## Ca2ZnSe3 [Cc]
r2SCAN+rVV10 results
calculated bandgap: 2.72 eV

## strontium zirconium titanium oxide Sr5ZrTi4O15 [R-3m]
hybrid DFT (HSE06) results
calculated SOC-corrected band gap: 3.53 eV
observed: SrTi0.8Zr0.2O3 (alloy, Pm-3m): band gap = 3.19 eV (nanostructure, UV-visible absorption onset)

## Ca-Tl compound CaTl3 [Pm-3m]
r2SCAN+rVV10 results
compression modulus: 40 GPa

## Mg2InSbN4 [Pmn21]
r2SCAN+rVV10 results
calculated bandgap: 1.53 eV